Calculated properties

[DFT-PBEsol] hcp yttrium (#194), +1.5% [112̄0] uniaxial strain (remark: without LO-TO splitting): highest zone-center phonon frequency = 154 cm⁻¹
[PET-MAD-S 1.6 (machine-learned potential)] rocksalt scandium bismuthide (#225), under uniaxial strain of +1% in the [111] direction, other dimensions fixed (remark: without LO-TO splitting): highest zone-center phonon frequency = 178 cm⁻¹
[RPBE] rhombohedral ordered Mg₀.₅Cd₀.₅S (#160), (0001) in-plane biaxial strain of -2% (remark: without LO-TO splitting): highest zone-center phonon frequency = 327 cm⁻¹
[DFT (r2SCAN)] cubic Laves phase lanthanum dialuminide (#227), pressure: 6 GPa (remark: without LO-TO splitting): highest zone-center phonon frequency = 360 cm⁻¹
[DFT-PBEsol] GeSi3 (P3m1), +3% biaxial strain in the (0001) plane (remark: without LO-TO splitting): highest zone-center phonon frequency = 465 cm⁻¹ [experiment: Si0.75Ge0.25 (diamond-type random alloy, Fd-3m): highest zone-centre phonon = 502 cm⁻¹ (film, 300 K, Raman scattering)]
[DFT (LDA)] GaBAsSb (P3m1) (remark: without LO-TO splitting): highest zone-center phonon frequency = 724 cm⁻¹
[DFT-PBE] B2 rubidium chloride, +3.6% [110] uniaxial strain (remark: without LO-TO splitting): highest zone-center phonon frequency = 96 cm⁻¹ [experiment: RbCl (Fm-3m): highest zone-centre phonon = 118 cm⁻¹ (film, far-infrared transmission)]
[DFT-PBE] zinc-blende AlAs (F-43m) (remark: without LO-TO splitting): highest zone-center phonon frequency = 346 cm⁻¹ [experiment: highest zone-centre phonon = 363 cm⁻¹ (zinc blende, Raman)]
[PET-OMAD-S (machine-learned potential)] tetragonal ordered AlP₀.₆As₀.₄ (#119) (remark: without LO-TO splitting): highest zone-center phonon frequency = 452 cm⁻¹
[SevenNet-0 (machine-learned potential)] orthorhombic KScZr₂O₆ (#38) (remark: without LO-TO splitting): highest zone-center phonon frequency = 772 cm⁻¹
[PET-OMat-S (machine-learned potential)] tetragonal IrCuAl₂ (#123), -3% (100) biaxial strain, out-of-plane dimension fixed (remark: without LO-TO splitting): highest zone-center phonon frequency = 412 cm⁻¹
[PET-OMat-S (machine-learned potential)] trigonal HgCd₃S₂Te₂ (#156) (remark: without LO-TO splitting): highest zone-center phonon frequency = 264 cm⁻¹
[DFT-PBEsol] rhombohedral Ag₂MgC₂O₆ (#148) (remark: without LO-TO splitting): highest zone-center phonon frequency = 1385 cm⁻¹
[PET-OMAD-S (machine-learned potential)] tetragonal ZrSi₅N₈ (#82) (remark: without LO-TO splitting): highest zone-center phonon frequency = 952 cm⁻¹
[GFN1-xTB (tight binding)] PbSi5C2Ge4 (Cm) (remark: without LO-TO splitting): highest zone-center phonon frequency = 713 cm⁻¹
[SevenNet-0 (machine-learned potential)] tetragonal ordered Sn₀.₂₅Si₀.₇₅ (#115) (remark: without LO-TO splitting): highest zone-center phonon frequency = 413 cm⁻¹
[DFT-PBEsol] orthorhombic CaSc₂TiO₆ (#44) (remark: without LO-TO splitting): highest zone-center phonon frequency = 700 cm⁻¹
[r²SCAN+SOC] rock-salt TiN (Fm-3m) (remark: without LO-TO splitting): highest zone-center phonon frequency = 523 cm⁻¹
[DFT-PBEsol] trigonal ordered Ge₀.₇₅Sn₀.₂₅ (#164) (remark: without LO-TO splitting): highest zone-center phonon frequency = 274 cm⁻¹
[PET-MAD-S 1.6 (machine-learned potential)] monoclinic Ga₂B₂N₃P (#8) (remark: without LO-TO splitting): highest zone-center phonon frequency = 983 cm⁻¹
[PET-MAD-S 1.6 (machine-learned potential)] hexagonal MoRh₉ (#187) (remark: without LO-TO splitting): highest zone-center phonon frequency = 245 cm⁻¹
[PET-OMat-S (machine-learned potential)] MnNi2CoB2 (Cm) (remark: without LO-TO splitting): highest zone-center phonon frequency = 519 cm⁻¹
[SevenNet-0 (machine-learned potential)] tetragonal Na₃NbO₈ (#121) (remark: without LO-TO splitting): highest zone-center phonon frequency = 852 cm⁻¹
[DFT (LDA)] hexagonal Na₃Cl₂I (#187) (remark: without LO-TO splitting): highest zone-center phonon frequency = 239 cm⁻¹